Calculated properties

DFT (r2SCAN) run on BiSbSTe2, free-standing 2D crystal finished: formation energy per atom = -0.25 eV per atom
optB88-vdW run on BiSb5Se3Te6 (space group P3m1), neutral antisite Se on the Te sublattice (site 5 of 6), 45-atom supercell, elemental reference states (remark: doubtful: it includes the strain energy of another functional's geometry) finished: E_form = -0.26 eV
DFT (r2SCAN) run on ScZr3Cu4 (space group P4/mmm), (110) surface, 11.3 Å film finished: workfunction = 3.68 eV
PET-OMAD-S (machine-learned potential) run on Ti2ScSr3O9 (space group P-3m1), neutral Sr vacancy (site 1 of 2), 30-atom supercell, elemental reference states finished: E_form = 9.50 eV
SCAN+rVV10 run on HfP2O6Cl2 (space group P-3m1) finished: harmonic mean of the directional hole effective masses = 4.756 m₀
hybrid DFT (HSE06) run on Mg2SiO4 (space group Fd-3m), substitutional Lu on the Mg site, site fraction 1/8 finished: calculated widest DOS gap near the Fermi level E_F = 4.676 eV, calculated energy gap between occupied and unoccupied states = 0.514 eV, total magnetic moment per cell = 1 μB; vs lab value: undoped Mg2SiO4 (forsterite, Pnma): band gap 7.8 eV
hybrid DFT (HSE06) run on Pt2La2Ca (space group P4/mbm) finished: electronic DOS in a window of about ±0.4 eV centered on the Fermi energy = 0.640 states/eV per atom
hybrid DFT (HSE06) run on Hf3ZrS8, Te substituting for S (next to 2 Hf and 1 Zr) in a sheet, 1 in 24 finished: unit-cell edge length a = 7.303 Å, separation of the outermost nuclei along the surface normal = 3.401 Å, mean dopant-site bond length (CN = 3) = 2.894 Å, relative change in area per atom = 0.677 %
hybrid DFT (HSE06) run on AuAgBa4O6 (space group Cmcm) finished: calculated widest DOS gap near the Fermi level E_F = 3.066 eV, calculated energy gap between occupied and unoccupied states = 3.066 eV
DFT-PBEsol run on RuNbZrC (space group P-6m2), substitutional Ta on the Nb site, site fraction 1/8 finished: electronic DOS in a window of about ±0.4 eV centered on the Fermi energy = 0.602 states/eV per atom
r²SCAN+SOC run on β-TeO3, substitutional P on the Te site, site fraction 1/8 finished: calculated widest DOS gap near the Fermi level E_F = 1.398 eV, calculated energy gap between occupied and unoccupied states = 0.000 eV; vs lab value: undoped TeO3 (VF3-type rhombohedral (phase I, beta-TeO3), R-3c): band gap 3.25 eV (powder)
r²SCAN+rVV10 run on Ge8SiC (space group Imm2), substitutional Sb on the Si site, site fraction 1/5 (remark: doubtful: it includes the strain energy of another functional's geometry) finished: substitutional energy = 0.83 eV
hybrid DFT (HSE06) run on CuAg3F8 (space group R-3m), neutral native Ag interstitial, 24 atoms/cell (remark: doubtful: a hybrid seldom loses a moment, so this one has probably kept a false state from its start) finished: calculated widest DOS gap near the Fermi level E_F = 1.985 eV, calculated energy gap between occupied and unoccupied states = 0.000 eV, total magnetic moment per cell = 0.000 μB, largest on-site spin moment = 1.138 μB
Stillinger-Weber (force field) run on CdZnHg2Se3Te (space group Cm) finished: bulk modulus K = 54 GPa
SCAN+rVV10 run on Cd5Zn3S8 (space group Pm) (remark: doubtful: it includes the strain energy of another functional's geometry) finished: ΔH_mix relative to CdS (R3m) and ZnS (R3m) = 18.06 meV atom⁻¹
DFT-PBEsol run on Fe2SrO6 (space group P-31m) (remark: doubtful: two programs disagree under PBEsol) finished: formation energy per atom = -1.64 eV per atom
DFT-PBEsol run on Zn2SiO4 phase II, substitutional Cr on the Zn site, site fraction 1/12 finished: total magnetic moment per cell = 3.926 μB, largest on-site spin moment = 3.071 μB
HISS run on In5TiSc4 (space group P4/mmm), (110) slab, slab thickness = 6.6 Å finished: magnetization M = 0.11 μ_B/atom
r²SCAN+D3(BJ) run on Ga8PAs6Sb (space group Pm), substitutional Sn on the As site (site 6 of 6), site fraction 1/12 finished: substitutional energy = 1.72 eV
DFT (LDA) run on La8SiGe5 (space group I-4) finished: electronic DOS in a window of about ±0.4 eV centered on the Fermi energy = 0.586 states/eV per atom
hybrid DFT (HSE06) run on Rh2SrP2 (space group I4/mmm), neutral native P interstitial, 25-atom supercell, elemental reference states (remark: doubtful: it includes the strain energy of another functional's geometry) finished: E_form = 1.10 eV
r²SCAN+rVV10 run on Mo4AlGeC2 (space group Amm2) finished: electronic DOS in a window of about ±0.4 eV centered on the Fermi energy = 0.567 states/eV per atom
r²SCAN+SOC run on Ti2NAs (space group R3m), neutral As vacancy, 28-atom cell finished: electronic DOS in a window of about ±0.4 eV centered on the Fermi energy = 0.418 states/eV per atom
DFT (r2SCAN) run on Al2CuNiRu (space group I4mm) finished: unit-cell edge length a = 2.960 Å, unit-cell parameter c = 14.15 Å, ρ_calc = 7.428 g/cm3, average nearest-neighbor distance = 2.512 Å, smallest interatomic separation = 2.496 Å
hybrid DFT (HSE06) run on Hf4C3N, slab cut parallel to the (110) plane, around 11 Å thick, {100} surface in the parent cubic setting finished: calculated band gap = 0.00 eV
DFT (r2SCAN) run on Ni8ScP2 (space group C2/m) finished: cell volume per atom = 11.6 Å3/atom
DFT (r2SCAN) run on Hf2BN (space group Cmcm), (001) surface, 9.5 Å film finished: average nearest-neighbor distance = 2.076 Å, height difference between the highest and lowest nuclei in the film = 8.101 Å, smallest interatomic separation = 1.782 Å
DFT (LDA) run on AlGaFe2 (space group Fm-3m), neutral antisite Al on the Ga sublattice, 32-atom supercell, elemental reference states (remark: doubtful: it includes the strain energy of another functional's geometry) finished: E_form = -0.53 eV
PBEsol+D3 run on MgInF5 (space group C2/c), neutral In-on-Mg antisite, 28-atom cell finished: calculated widest DOS gap near the Fermi level E_F = 3.774 eV, calculated energy gap between occupied and unoccupied states = 0.000 eV
HSEsol run on GaNi2La (space group P63/mmc), (10-10) slab, slab thickness = 10.8 Å (remark: doubtful: it includes the strain energy of another functional's geometry) finished: surface energy γ = 1.71 J/m2
DFT-PBEsol run on Cu2BaSe2 (space group Pnma) finished: average nearest-neighbor distance = 2.582 Å, unit-cell edge length a = 9.404 Å, b lattice parameter = 4.150 Å, unit-cell parameter c = 10.65 Å, average distance from Se to its 4 nearest neighbors = 2.479 Å; vs lab value: a = 9.595, b = 4.208, c = 10.773 Å (diffraction, on the paper's own axes)
hybrid DFT (HSE06) run on CsHO (space group Pnma), (100) slab, slab thickness = 8.8 Å finished: calculated band gap = 3.95 eV